Calculated properties

Compound; Space group; Case; expt.; Method; Remark; Result
GeS2; P4_2/nmc, No. 137; +2% strain applied along the [001] axis; unstrained GeS2 (I-42d): volume = 22.88 Å³/atom (diffraction); PET-MAD-S 1.6+D3(BJ) (machine-learned potential); -; average volume per atom 22.8 Å^3/atom
Sr2CoGe (strontium cobalt germanide); R3m, No. 160; -; -; r2SCAN+rVV10; -; DOS within ~0.2 eV of EF 0.994 states/eV per atom
La4Ru4AlGa; C2; +2.4% biaxial strain in the (100) plane; -; r2SCAN+SOC; -; DOS within ~0.2 eV of EF 0.426 states/eV per atom
MgIn2SnN4 (magnesium indium tin nitride); Pmm2, No. 25; -; -; LAK; doubtful: it includes the strain energy of another functional's geometry; formation energy per atom -0.21 eV per atom
Ba2Fe2O5 (barium iron oxide); P4/mmm, No. 123; FM configuration; -; hybrid DFT (HSE06); -; net magnetic moment μ 1.10 μB per atom
In7GaTe3Se5; P3m1, No. 156; at 3 GPa; -; PBEsol0; -; calculated smallest valence-to-conduction band gap at the same k-point 1.206 eV
W2Mo2SeTe7; P3m1, No. 156; -; -; rev-vdW-DF2; -; average volume per atom 24.8 Å^3/atom
C11b Cr2Al; I4/mmm; +1% uniaxial strain along [001]; -; TM; -; "DOS within ~0.2 eV of EF 0.829 states/eV per atom; Fermi-surface average of vF 2.844 10⁵ m/s; energy relative to the unstrained structure 0.884 meV atom⁻¹; uniaxial stress (tension positive) 2.380 GPa"
2H-WTe2; -; at 1 GPa; -; hybrid DFT (HSE06); -; "strong-absorption onset (α = 10 μm⁻¹) 1.767 eV; reflectance R at λ = 589 nm 41.75 %; refractive index at a wavelength of 589 nm 4.418; imaginary part of the refractive index at 589 nm 0.991; refractive index at a wavelength of 193 nm 1.618; imaginary part of the refractive index at 193 nm 2.527"
Ga7PAs6; R3m, No. 160; fixed Al7PAs6 cell; -; rev-vdW-DF2; -; calculated smallest valence-to-conduction band gap at the same k-point 0.395 eV
Al5As4Sb; Imm2, No. 44; biaxially strained by +2.4% in the (001) plane; -; DFT (PBEsol); -; average volume per atom 24.6 Å^3/atom
intermetallic TiCoNiZn; F-43m, No. 216; -; -; DFT (PBEsol); -; "DOS within ~0.2 eV of EF 0.872 states/eV per atom; Fermi-surface average of vF 2.752 10⁵ m/s"
Mg3Be2Se2Te3; Imm2; -; -; MACE-MPA-0 (machine-learned potential); -; formation energy per atom -0.73 eV per atom
intermetallic ZrTi2V6; C2/m, No. 12; -; -; PET-OMat-S (machine-learned potential); -; lowest q = 0 optical phonon frequency ν_opt (minus sign if imaginary) 66.64 1/cm
Zn2STe; I-42d, No. 122; -; -; DFT (r2SCAN); -; "theoretical density 5.087 g/cm3; mean nearest-neighbour (NN) spacing 2.428 Å; unit-cell parameter a 5.751 Å; cell length c 11.47 Å; ⟨dNN⟩ (Zn site, 2-fold coordination) 2.361 Å"
Hf3ZrO8; I-42m; +2% biaxial strain in the (001) plane, other dimensions held; -; DFT (r2SCAN); -; CBM effective mass 0.87 m_0
Pt3PdSe8 (platinum palladium selenide); P2/m, No. 10; -; -; GFN1-xTB (tight binding); doubtful: it includes the strain energy of another functional's geometry; relative energy E_rel (reference: R-3m ordering) 2.087 meV atom⁻¹
HfTa2Zn3; P4/mmm; -; -; hybrid DFT (HSE06); -; lowest q = 0 optical phonon frequency ν_opt (minus sign if imaginary) 86.14 1/cm
BaMoSe3 (barium molybdenum selenide); P6_3/mmc, No. 194; at 4 GPa; -; MS1; -; "DOS within ~0.2 eV of EF 0.387 states/eV per atom; spin polarization near EF 64.56 %; maximum site-projected spin moment 1.282 Bohr magnetons"
Y7Ni2TeSe; Imm2, No. 44; +1% strain applied along the [001] axis; -; DFT (r2SCAN); -; average volume per atom 25.8 Å^3/atom
1T-PtSe2; P-3m1, No. 164; -; -; rev-vdW-DF2; -; "DOS within ~0.2 eV of EF 0.280 states/eV per atom; Fermi-surface average of vF 4.246 10⁵ m/s"
NbCoSe2; P-4m2; +3.6% biaxial strain in the (001) plane; -; r2SCAN+rVV10; -; net magnetic moment μ 0.13 μB per atom
CdSr2MnO5 (cadmium strontium manganese oxide); Immm, No. 71; -; -; SevenNet-0 (machine-learned potential); "not the ground state; without LO-TO splitting"; highest Γ-point phonon frequency 599 1/cm
TaAs2 (tantalum arsenide); C2/m, No. 12; biaxially strained by +2% in the (001) plane; -; DFT (r2SCAN); -; "longest Ta–X distance (X = first-shell neighbor) 3.490 Å; out-of-plane strain ε⊥ for the (001) orientation -1.067 %"